Sc2InBN4 (P4/mmm)
functional: PBEsol
bulk modulus: 118 GPa

AlYO3 (P3m1)
functional: SevenNet-l3i5 (machine-learned potential)
bulk modulus: 84 GPa
experiment: AlYO3 (Pnma): bulk modulus 204 GPa (room-temperature measured value quoted from Poirier)

Ru4GeSi3 (R3)
functional: PET-OMat-S (machine-learned potential)
bulk modulus: 187 GPa

rocksalt PbSe
functional: MS2
bulk modulus: 54 GPa
experiment: bulk modulus 54 GPa (cubic, from elastic constants)

rock-salt TiN (Fm-3m)
functional: LDA
bulk modulus: 325 GPa
experiment: bulk modulus 277 GPa

CdHgZnSe3 (P3m1)
functional: PBEsol
bulk modulus: 55 GPa

CSi9 (Cm)
functional: PET-OMat-S (machine-learned potential)
bulk modulus: 98 GPa

HgZnSe2 (P3m1)
functional: PBE
bulk modulus: 51 GPa

Ni3Pt (Pm-3m), on the lattice of Ni3Fe
functional: PET-OMat-S (machine-learned potential)
bulk modulus: 315 GPa

HfNbO4 (I-4m2)
functional: PBEsol
bulk modulus: 170 GPa

TaNbSb2 (Imm2)
functional: PBEsol
bulk modulus: 143 GPa

HgMg3S2Se2 (Pmm2)
functional: PET-MAD-S 1.6+D3(BJ) (machine-learned potential)
bulk modulus: 53 GPa

BP (P-6m2)
functional: r²SCAN+rVV10
bulk modulus: 71 GPa
experiment: BP (zinc blende, F-43m): bulk modulus 173 GPa (elastic measurements)

InB3N4 (P-43m)
functional: PBE
bulk modulus: 260 GPa

AgS3 (Im-3m)
functional: PET-OMat-S (machine-learned potential)
bulk modulus: 64 GPa

MgHgS2 (P-4m2)
functional: PET-MAD-S 1.6+D3(BJ) (machine-learned potential)
bulk modulus: 59 GPa

rocksalt ScC (Fm-3m)
functional: PBE
bulk modulus: 155 GPa

TiBiLa2O6 (R3)
functional: CHGNet 0.3.0 (machine-learned potential)
bulk modulus: 78 GPa

SnGeSi2O8 (Pmmm)
functional: rigid-ion Morse (force field)
bulk modulus: 274 GPa

Hf2SiN4 (Fd-3m)
functional: PBEsol
bulk modulus: 251 GPa

2H-SiGe
functional: SevenNet-l3i5 (machine-learned potential)
bulk modulus: 72 GPa

Ag2CdTl (Pmm2)
functional: PET-MAD-S 1.6 (machine-learned potential)
bulk modulus: 53 GPa

AlAg (P4/mmm)
functional: PBEsol
bulk modulus: 98 GPa

TaTi3Si4 (Pmmm)
functional: PET-OMAD-S (machine-learned potential)
bulk modulus: 142 GPa

MnFeNi2 (Pmmm)
functional: MEAM (force field)
remark: doubtful: it relaxed to a cell whose proportions differ from the given one's by over 8%
bulk modulus: 174 GPa

NbNi9In2 (P4/mmm)
functional: PET-OMat-S (machine-learned potential)
bulk modulus: 171 GPa

Pb2FeCoO6 (Fm-3m)
functional: PET-OMat-S (machine-learned potential)
bulk modulus: 121 GPa

Ta4CrC5 (R-3m)
functional: SevenNet-l3i5 (machine-learned potential)
bulk modulus: 285 GPa

ZrPtSe4 (P2/m)
functional: rev-vdW-DF2
bulk modulus: 35 GPa

LuScO2Cl2 (P4mm)
functional: SevenNet-l3i5+D3(BJ) (machine-learned potential)
remark: doubtful: it relaxed to a cell whose proportions differ from the given one's by over 8%
bulk modulus: 72 GPa

WMo3S8 (Imm2)
functional: GFN1-xTB (tight binding)
remark: doubtful: it relaxed to a cell whose proportions differ from the given one's by over 8%
bulk modulus: 56 GPa

rock-salt AgCl (Fm-3m)
functional: PET-OMat-S (machine-learned potential)
bulk modulus: 42 GPa
experiment: bulk modulus 44.1 GPa